{"formula": "VPb2Cl6", "sg": "C2/m, monoclinic", "xc": "PBEsol+DMFT", "theoretical electronic band gap [eV]": 2.41}
{"formula": "BaMgCu2", "sg": "R3m, rhombohedral", "xc": "HSE06", "theoretical electronic band gap [eV]": 0.00}
{"formula": "CuGaSeTe", "sg": "Cc", "observed": "CuGaSeTe (I-42d): band gap = 1.5 eV (film, optical transmittance and reflectance)", "xc": "HSE06", "theoretical electronic band gap [eV]": 1.31}
{"formula": "Al3GaSnAs2Se", "sg": "Cm, monoclinic", "xc": "HSE06", "theoretical electronic band gap [eV]": 1.42}
{"formula": "In4AlAs5", "sg": "I-4m2, tetragonal", "case": "fixed In4AlP5 cell", "xc": "HSE06", "theoretical electronic band gap [eV]": 1.40}
{"formula": "Cd2HfO4", "sg": "C2/m, monoclinic", "case": "biaxial ε∥ = +2.25%, (001) plane", "xc": "r2SCAN+rVV10", "theoretical electronic band gap [eV]": 2.21}
{"formula": "pyrite-type titanium dioxide", "sg": "Pa-3, cubic", "observed": "TiO2 (phase not stated): band gap = 3.0 eV (298 K)", "xc": "PBEsol", "theoretical electronic band gap [eV]": 1.45}
{"formula": "Zr4PtCu", "sg": "Cmmm, orthorhombic", "xc": "r2SCAN", "theoretical electronic band gap [eV]": 0.00}
{"formula": "In2AsBi", "sg": "I-42d, tetragonal", "xc": "HSE06", "theoretical electronic band gap [eV]": 0.00}
{"formula": "HgZnSn2Sb4", "sg": "I-4, tetragonal", "xc": "PBE0", "remark": "doubtful: the k-mesh, or the interpolation on it, may be too coarse", "theoretical electronic band gap [eV]": 0.44}
{"formula": "NbVMo", "sg": "P3m1, trigonal", "xc": "r2SCAN+SOC", "theoretical electronic band gap [eV]": 0.00}
{"formula": "BaCo2Sb2", "sg": "I4/mmm", "case": "on the lattice of BaRh2Sb2", "xc": "HSE06", "theoretical electronic band gap [eV]": 0.00}
{"formula": "ScPt2Ni", "sg": "Cmmm", "xc": "PBEsol+DMFT", "theoretical electronic band gap [eV]": 0.00}
{"formula": "BaCa2Zn", "sg": "P4/mmm", "xc": "HISS+SOC", "theoretical electronic band gap [eV]": 0.00}
{"formula": "silicon-III", "case": "+5.4% shear deformation between [001] and [110]", "observed": "unstrained Si (Ia-3): band gap = 0.03 eV (far-infrared transmission)", "xc": "LAK", "theoretical electronic band gap [eV]": 0.00}
{"formula": "γ-MoNi3", "xc": "AM05", "theoretical electronic band gap [eV]": 0.00}